DFT results

| crystal | symmetry | case | theory | result | observed |
|---|---|---|---|---|---|
| ordered NbBr2.5Cl1.5 | #9 | no spin | r2SCAN+D4 | ρ 4.18 g/cm³ | - |
| UAg2Ge2 (uranium silver germanide) | #139 | - | DFT-PBE | maximum atomic magnetic moment μ_max 2.40 μ_B; saturation magnetization 0.00 T; spin polarization ratio at the Fermi energy (absolute value) 0.0 %; energy advantage of parallel spin alignment over the best alternative arrangement -34 meV per magnetic atom | - |
| AgAsS2 | #14 | - | DFT-PBE | theoretical E_gap 1.5 eV | AgAsS2 (C2/c): band gap 1.95 eV (powder, diffuse reflectance absorption edge) |
| Sr-Zn-Ga compound Sr3Zn2Ga4 | #189 | - | DFT-r2SCAN | total magnetic moment per atom 0.0 μB per atom | - |